Calculated properties

formula; space group; system; method; result; measured
Cs2Mo3O10; C2/c, no. 15; -; r2SCANh; "theoretical minimum direct energy gap 4.82 eV; theoretical fundamental gap including spin–orbit effects 4.74 eV; density ρ 4.07 g/cc; energy relative to competing phases -9 meV/atom"; -
RbGe3As3; Pnma, no. 62; -; derived from AMSET without the carriers' screening of phonons (r2SCAN's bands fitted to HSE06's, with spin-orbit coupling), and from the phonons' Boltzmann equation (r2SCAN); p-type zT_max at 600 K with κ_lat extrapolated from 300 K 0.402; -
BaCuCl3; Cmcm, no. 63; -; r2SCAN+rVV10; ΔEf -1.98 eV/atom; -
calcite-type GaBO3; -; temperature: 300, grain: 20; PBEsol; PBEsol phonon thermal conductivity in the c direction at 300 K from the Boltzmann transport equation 16.48 W m⁻¹ K⁻¹; -
Ag4Zn3; I4/mmm; (107) surface; r2SCAN; surface energy γ 0.92 J/m2; -
Ag5Sn3(111) surface; Cmcm, no. 63; -; r2SCAN; surface energy γ 0.45 J/m2; -
CdNbO3Cl; Pnma, no. 62; -; r2SCAN+rVV10; "CB to CB+1 separation ΔE at the CBM k-point 0.30 eV; minimum splitting between the top two valence bands near the VBM 0.00 eV; smallest principal effective mass of holes 6.97 mₑ; largest principal effective mass of holes 10.91 mₑ; energy separation between the VBM and the opposite-spin valence band edge 0.00 eV; energy separation to the next band at the valence band maximum 0.09 eV"; -
V5C2(20-1) surface; C2/c, no. 15; -; r2SCAN; surface energy γ 3.00 J/m2; -
BiI3-type FeCl3; -; -; r2SCAN+U+rVV10; cell volume per atom 23.1 A^3/atom; volume = 23.04 Å³/atom (diffraction)
Sr5Ga6O14; P21/c, no. 14; -; r2SCAN; "thermal-conductivity-weighted median phonon mean free path at 300 K from r2SCAN BTE calculations 10.3 nm; fractional four-phonon contribution to the inverse lifetime of heat-carrying phonons at 300 K from Boltzmann transport theory at the r2SCAN level 13.2 %; lattice contribution to the thermal conductivity at 300 K, maximized over direction (Boltzmann equation, r2SCAN functional) 1.66 W m⁻¹ K⁻¹"; -
Pd3Ag6Au2; P-1; (1-12) surface; r2SCAN; WF 4.71 eV; -
Heusler LiNi2Ge(110) surface; -; treated as non-magnetic; r2SCAN; WF 4.05 eV; -
Ti4BN2; Cmcm, no. 63; -; anisotropic Eliashberg theory in r2SCAN; Tc (anisotropic Eliashberg, r2SCAN, any SOC correction included) 0.0 K; -
HfTi4N4; I4/m, no. 87; -; r2SCAN; lowest principal value of ρe-ph at 300 K from the r2SCAN functional 37.44 μΩ-cm; -
Cd4O3(OH)2; P-3m1, no. 164; -; r2SCAN+D4; static k value 12.8; -
AlTi2O5(100) surface; Cmc21, no. 36; -; r2SCAN; surface energy γ 1.10 J/m2; -